## CuMoTi2 [P4/mmm, No. 123]
PET-MAD-S 1.6 (machine-learned potential) results
bulk modulus: 138 GPa

## Fe2MnNi2Pd [P4/mmm, No. 123]
DFT (PBEsol) results
volume: 11.9 Å³/atom

## HfPtRuSi2 [I-4m2, No. 119]
vdW-DF3-opt1 results
density of states within about 0.4 eV of the Fermi level: 0.370 states/eV per atom

## S5Sn4 [I4/m, No. 87], neutral S vacancy defect (Vac_S) (5-fold site), 36-atom cell
r2SCAN meta-GGA results
mean outward shift of the defect site's first shell of neighbours: -0.067 Å
largest shift of a host atom: 0.585 Å

## MgPt2Ta [P4/mmm, No. 123]
r2SCAN meta-GGA results
calculated band gap: 0.00 eV

## FeMnSn4 [I422, No. 97], Re on the Mn site (Re_Mn), 1 in 4
r2SCAN meta-GGA results
substitution energy: 0.34 eV

## B4Nb2Sc [Immm, No. 71], (010)-oriented surface, 5.0 Å film
PET-OMAD-S (machine-learned potential) results
surface energy: 3.57 J/m2

## CaCuSn [Pnma], In substituting for Sn, 1 in 8
r2SCAN meta-GGA results
substitution energy: 0.39 eV

## orthorhombic Ca3Mn2O7 [Cmc2_1, No. 36]
r2SCAN meta-GGA results
remark: not the ground state
lattice constant a: 19.31 Å
lattice constant b: 5.241 Å
lattice constant c: 5.248 Å
expt.: a = 5.242, b = 5.24, c = 19.354 Å (Ruddlesden-Popper n=2, polar orthorhombic A2_1am, ceramic, 207 K, A2_1am setting, powder XRD, on the paper's own axes)

## AgFe5Ge2 [R3m, No. 160], close pair
r2SCAN meta-GGA results
shortest distance between the two Ag atoms: 2.652 Å

## CoLa4Te2 [I4/mmm, No. 139], (100)-oriented surface, 9.7 Å film
r2SCAN+rVV10 results
work function: 2.71 eV

## In3N6Sc2Y [Cm, No. 8], neutral N vacancy defect (Vac_N) (next to 3 In, 2 Sc and 1 Y), 24-atom cell
WC results
calculated widest gap near the Fermi level: 0.515 eV
calculated gap between filled and empty levels: 0.000 eV

## CGaMo2 [R3m, No. 160], (11-20)-oriented surface, 9.0 Å film
HSE06 hybrid DFT results
density of states within about 0.2 eV of the Fermi level: 0.496 states/eV per atom

## AlCoTiV [F-43m, No. 216], (110)-oriented surface, 6.3 Å film
DFT-LDA results
remark: doubtful: it includes the strain energy of another functional's geometry
surface energy: 2.53 J/m2

## orthorhombic magnesium tin nitride
r2SCAN meta-GGA results
volume: 13.9 Å³/atom

## Si3Ti2 [Fmmm, No. 69], As on the Si site (As_Si) (site 1 of 2), 1 in 18
r2SCAN meta-GGA results
density of states within about 0.4 eV of the Fermi level: 0.358 states/eV per atom